Simulation summary

compound, symmetry, case, theory, remark, result, expt.
orthorhombic La2YTaO7 (lanthanum yttrium tantalum oxide), Cmmm, under 10 GPa pressure, DFT (PBEsol), -, V/N 14 Å³/atom, -
A-type Lu2O3, P-3m1, -, DFT (PBE), -, "calculated direct gap Eg,dir 3.732 eV", Lu2O3 (Ia-3): band gap = 5.5 eV (optical edge)
tetragonal ordered PbZr0.5Ti0.5O3, I4/m, (001)-plane biaxial strain: +1.5%, DFT (PBEsol), -, strain perpendicular to the (001) plane -1.092 %, -
Ag2PbSnS4, C2/m, -, DFT (PBE), -, average distance from the Sn site to its 6 nearest neighbors 2.734 Å, -
tetragonal intermetallic FeCo2Pd2, I4/mmm, -, TPSS, -, magnetic moment per atom 1.4 μB/atom, -
GeSi3O8, P3, at 1.5 GPa, HSE06@PBE, -, calculated band-gap energy 6.8 eV, -
Mn4Ir3RhSi4, Pm, -0.8% uniaxial strain along [010], DFT (PBE), -, d_max from Ir to its first coordination shell 2.443 Å; mean strain normal to the load axis 0.303 %, -
cubic intermetallic Pd3Ru, Pm-3m, -, DFT (PBE), doubtful, DOS near EF (about ±0.2 eV) 1.621 states/eV per atom; Fermi-surface average of vF 2.960 10⁵ m/s, -
rock-salt BaS, Fm-3m, -1% uniaxial strain along [110], DFT (PBEsol), -, V/N 32 Å³/atom, unstrained BaS (Fm-3m): volume = 32.58 Å³/atom (diffraction)
tetragonal SrPbTi2O6 (strontium lead titanium oxide), P4/mmm, lattice fixed to that of SrCaTi2O6, SevenNet-0 (machine-learned potential), -, bulk modulus B 194 GPa, -
tetragonal Sr2FeO3Cl, P4/nmm, nonmagnetic calculation, DFT (PBE), doubtful, DOS near EF (about ±0.4 eV) 0.605 states/eV per atom, -
Ba2MnVO6, P4/mmm, -, MACE-MPA-0 (machine-learned potential), -, V/N 13 Å³/atom, -
monoclinic Ta2V2CN3, C2/m, -, r2SCAN meta-GGA, -, DOS near EF (about ±0.2 eV) 0.416 states/eV per atom, -
monoclinic SnCuO2 (tin copper oxide), Pm, -, DFT (PBE), -, V/N 14 Å³/atom, -
ordered Hf0.75Ti0.25S2, -, "freestanding sheet, in-plane strain: -2%, biaxial", HSE06+D3(BJ), -, electron affinity (EA) 5.3 eV, -
beta-Co, -, nonmagnetic calculation, DFT (PBE), doubtful: it includes the strain energy of another functional's geometry, relative energy (reference: run with ferromagnetic initial moments) 179.3 meV per Co atom, -
trigonal ordered GaP0.25As0.75, P3m1, under 4.5 GPa pressure, DFT (PBE), -, me* 0.14 mₑ, "GaP0.25As0.75 (alloy, F-43m): electron mass = 0.15 m_e (5.7e+18 carriers per cm³, 300 K, n-type, reflectivity and Faraday rotation)"
tetragonal intermetallic Mn3FeNi12, P4/mmm, "+4.5% (001) biaxial strain, out-of-plane dimension fixed", MEAM (force field), -, elastic strain energy 48.72 meV per atom; mean in-plane stress (negative in compression) 13.77 GPa, -
rutile GeO2, P42/mnm, (001)-plane biaxial strain: +1.2%, DFT (PBEsol), -, elastic strain energy 2.593 meV per atom; mean in-plane stress (negative in compression) 4.014 GPa, -
monoclinic intermetallic CoAl5, P2/m, -, PET-OMat-S (machine-learned potential), -, V/N 15 Å³/atom, -
monoclinic ordered In0.5Ga0.25Al0.25As, Cm, -, GW (G0W0 from PBEsol), -, "calculated direct gap Eg,dir 0.873 eV", -
1T-HfSe2, -, -, DFT-LDA, -, lowest ω_opt(Γ) (< 0 if imaginary) 100.2 cm⁻¹, -
Si3C5, Cm, on the lattice of Ge3C5, rev-vdW-DF2, -, "calculated direct gap Eg,dir 0.880 eV", -
Sc6InN7, R-3m, at 4 GPa, DFT (PBEsol), -, volumetric change -1.823 %, -
WNbC2, P4/mmm, on the lattice of TaNbC2, DFT (PBEsol), -, C13 133.0 GPa; C33 644.1 GPa; C44 153.1 GPa; Poisson's ratio (Voigt–Reuss–Hill average) 0.248; isotropic aggregate VP 6.953 km/s; aggregate shear-wave velocity VS 4.023 km/s, -
trigonal ZrRe2O8 (zirconium rhenium oxide), P-3m1, -, PBE+D3(BJ), -, mass per unit volume 5.342 g/cm3; a-axis lattice constant 5.904 Å; cell length c 6.092 Å, -
cubic K2AgGaH6 (potassium silver gallium hydride), Fm-3m, -, PBE+D3(BJ), -, DOS near EF (about ±0.2 eV) 0.101 states/eV per atom, -
cubic intermetallic CaZrPt4, F-43m, -, PET-OMat-S (machine-learned potential), -, modulus of rigidity (Hill average) 69.04 GPa; polycrystalline Young's modulus (Hill) 182.0 GPa; C11 242.8 GPa; C12 128.9 GPa; C44 78.52 GPa, -
orthorhombic ordered Si0.125Ge0.875, Amm2, "ε_[010] = +2%, uniaxial", PET-MAD-S 1.6 (machine-learned potential), -, lowest ω_opt(Γ) (< 0 if imaginary) 61.54 cm⁻¹, -
triclinic ordered Ta0.5Nb0.5VO4, P-1, FM, DFT (PBE), -, magnetic moment per atom 0.3 μB/atom, -
tetragonal ordered Sn0.25Si0.75, P-4m2, -, MACE-MPA-0 (machine-learned potential), -, V/N 24 Å³/atom, -
tetragonal KLiSe (potassium lithium selenide), P4/nmm, "ε_[100] = +1.6%, uniaxial", r²SCAN+D3(BJ), without LO-TO splitting, maximum zone-center phonon frequency (no LO-TO splitting) 378 cm⁻¹, -